With r2SCAN meta-GGA, we obtain for intermetallic TaWMo2 [Cmm2, orthorhombic] a polycrystalline Poisson's ratio ν (Hill average) of 0.307, a longitudinal wave velocity of the polycrystalline aggregate of 5.439 km s⁻¹, an isotropic aggregate V_S of 2.870 km s⁻¹ and a Debye temperature from elastic constants of 377.5 K.

With DFT (PBEsol), we obtain for zinc-blende AlN a polycrystalline Poisson's ratio ν (Hill average) of 0.253, a longitudinal wave velocity of the polycrystalline aggregate of 10.56 km s⁻¹, an isotropic aggregate V_S of 6.072 km s⁻¹ and a Debye temperature from elastic constants of 917.3 K. Experimentally, AlN (P63mc) has a Poisson's ratio of 0.25 (ceramic, 298 K) and a longitudinal speed of sound of 11 km/s. Experimentally, AlN (wurtzite, P63mc) has a transverse speed of sound of 6333 m/s, or 6.333 km/s and a Debye temperature of 1150 K.

With DFT (PBEsol), we obtain for B2 KCl [Pm-3m, cubic] a polycrystalline Poisson's ratio ν (Hill average) of 0.274, a longitudinal wave velocity of the polycrystalline aggregate of 3.996 km s⁻¹, an isotropic aggregate V_S of 2.230 km s⁻¹ and a Debye temperature from elastic constants of 249.0 K. When KCl (Fm-3m) is measured, the longitudinal speed of sound is 4.09 km/s. When KCl (cubic, Fm-3m) is measured, the Debye temperature is 235 K. When KCl (sylvite, Fm-3m) is measured, the Poisson's ratio is 0.27 (isotropic polycrystal average) and the transverse speed of sound is 2.18 km/s (isotropic polycrystal average).

With PET-OMAD-S (machine-learned potential), we obtain for fluorite CdF2 [Fm-3m] a polycrystalline Poisson's ratio ν (Hill average) of 0.377, a longitudinal wave velocity of the polycrystalline aggregate of 4.748 km s⁻¹, an isotropic aggregate V_S of 2.111 km s⁻¹ and a Debye temperature from elastic constants of 301.2 K. When it is measured, the Poisson's ratio is 0.358 (fluorite, 295 K, Hill average of single-crystal constants, ultrasonic pulse), the longitudinal speed of sound is 4.829 km/s (fluorite, 295 K, Hill average of single-crystal constants, ultrasonic pulse), the transverse speed of sound is 2.26 km/s (fluorite, 295 K, Hill average of single-crystal constants, ultrasonic pulse) and the Debye temperature is 328.5 K (fluorite, calorimetric).

Calculations on antifluorite Li2S [Fm-3m, cubic] (+1.2% biaxial strain in the (111) plane) with DFT (PBEsol) yield a polycrystalline Poisson's ratio ν (Hill average) of 0.174, a longitudinal wave velocity of the polycrystalline aggregate of 7.059 km s⁻¹, an isotropic aggregate V_S of 4.435 km s⁻¹ and a Debye temperature from elastic constants of 584.9 K.

With DFT (PBEsol), we obtain for rock-salt HfC (at 4 GPa) a polycrystalline Poisson's ratio ν (Hill average) of 0.202, a longitudinal wave velocity of the polycrystalline aggregate of 6.409 km s⁻¹, an isotropic aggregate V_S of 3.915 km s⁻¹ and a Debye temperature from elastic constants of 561.9 K. Measurements on HfC (Fm-3m) at ambient pressure find a Poisson's ratio of 0.166 (ceramic). Measurements on HfC (NaCl type, Fm-3m) at ambient pressure find a Debye temperature of 461 K (298 K, diffraction, X-ray Debye-Waller factors).

Calculations on zinc-blende InSb [F-43m, cubic] with DFT (PBEsol) yield a polycrystalline Poisson's ratio ν (Hill average) of 0.294, a longitudinal wave velocity of the polycrystalline aggregate of 3.506 km s⁻¹, an isotropic aggregate V_S of 1.892 km s⁻¹ and a Debye temperature from elastic constants of 192.8 K. As measured, it has a Poisson's ratio of 0.298 (isotropic average of measured elastic constants), a longitudinal speed of sound of 3.59 km/s (293 K), a transverse speed of sound of 1.91 km/s (293 K) and a Debye temperature of 200 K (zincblende, from elastic constants).

Calculations on AuCu3-type YSn3 [Pm-3m] with r2SCAN meta-GGA yield a polycrystalline Poisson's ratio ν (Hill average) of 0.361, a longitudinal wave velocity of the polycrystalline aggregate of 3.519 km s⁻¹, an isotropic aggregate V_S of 1.641 km s⁻¹ and a Debye temperature from elastic constants of 185.9 K. When it is measured, the Debye temperature is 210 K (calorimetric).

With DFT (PBEsol), we obtain for NaZnF3 (sodium zinc fluoride) [Pm-3m, cubic] a polycrystalline Poisson's ratio ν (Hill average) of 0.330, a longitudinal wave velocity of the polycrystalline aggregate of 5.710 km s⁻¹, an isotropic aggregate V_S of 2.873 km s⁻¹ and a Debye temperature from elastic constants of 410.7 K.

Calculations on ScAlN2 (scandium aluminum nitride) [P4/mmm, tetragonal] (+1.2% uniaxial strain along [110]) with DFT (PBEsol) yield a polycrystalline Poisson's ratio ν (Hill average) of 0.187, a longitudinal wave velocity of the polycrystalline aggregate of 10.45 km s⁻¹, an isotropic aggregate V_S of 6.484 km s⁻¹ and a Debye temperature from elastic constants of 988.4 K.

With DFT (PBEsol), we obtain for zinc-blende GaAs (at 4 GPa) a polycrystalline Poisson's ratio ν (Hill average) of 0.280, a longitudinal wave velocity of the polycrystalline aggregate of 5.128 km s⁻¹, an isotropic aggregate V_S of 2.835 km s⁻¹ and a Debye temperature from elastic constants of 337.9 K. Experiment gives GaAs (F-43m) at ambient pressure a Poisson's ratio of 0.24, a longitudinal speed of sound of 5150 m/s and a transverse speed of sound of 3.35 km/s (300 K). Experiment gives GaAs (zinc blende, F-43m) at ambient pressure a Debye temperature of 360 K (calorimetric).

Calculations on antifluorite Li2Se [Fm-3m, cubic] (+1.5% biaxial strain in the (001) plane) with DFT (PBEsol) yield a polycrystalline Poisson's ratio ν (Hill average) of 0.183, a longitudinal wave velocity of the polycrystalline aggregate of 4.830 km s⁻¹, an isotropic aggregate V_S of 3.010 km s⁻¹ and a Debye temperature from elastic constants of 377.4 K.